VW4N5 [P-6m2] by PBE => volume 10.1 Å³ per atom
Ge2O8SiSn [No. 47] by MACE-MPA-0+D3(BJ) (machine-learned potential) => volume 9.8 Å³ per atom
rock-salt zinc monoxide by LAK => volume 10.1 Å³ per atom [lab value: ZnO (P63mc): volume 11.80 Å³/atom (diffraction)]
BCoMn [No. 69] by PBE => volume 8.9 Å³ per atom
GaInSb2 [No. 156], biaxial ε∥ = -2%, (10-10) plane by LDA => volume 30.0 Å³ per atom
Ba2TiSnO6 [P4mm], +1% biaxial strain in the (001) plane by PET-OMAD-S (machine-learned potential) => volume 13.6 Å³ per atom
wurtzite magnesium monoxide, biaxial ε∥ = +1%, (11-20) plane by r2SCAN => volume 11.8 Å³ per atom [lab value: unstrained MgO (Fm-3m): volume 9.28 Å³/atom (77 K, diffraction)]
Cd6SSe2Te3 [No. 8], biaxial ε∥ = -1.5%, (001) plane by PBE => volume 31.9 Å³ per atom
N6TaW4Zr [No. 156] by MACE-MPA-0 (machine-learned potential) => volume 10.5 Å³ per atom
FeLi2Te2 [No. 115] by PBEsol (remark: not the ground state) => volume 24.4 Å³ per atom
FeNi [Pm-3m] by PBE => volume 11.6 Å³ per atom [lab value: FeNi (P4/mmm): volume 11.49 Å³/atom (diffraction)]
Mo2Se3Te [No. 156] by PBE+D3(BJ) => volume 20.7 Å³ per atom
InAuB2C2 [P-3m1] by r2SCAN+rVV10 (remark: doubtful: it relaxed to a cell whose proportions differ from the given one's by over 8%) => volume 11.4 Å³ per atom
B2 CoFe [Pm-3m], at 4.5 GPa by EAM (force field) => volume 11.1 Å³ per atom [lab value: CoFe (Pm-3m) at ambient pressure: volume 11.66 Å³/atom (diffraction)]
ScTaO4 [Pnc2], -0.8% uniaxial strain along [001] by MACE-MPA-0 (machine-learned potential) => volume 11.9 Å³ per atom
HfO6Pb2Ti [No. 87], biaxial ε∥ = -2.25%, (001) plane by PET-OMat-S (machine-learned potential) => volume 13.0 Å³ per atom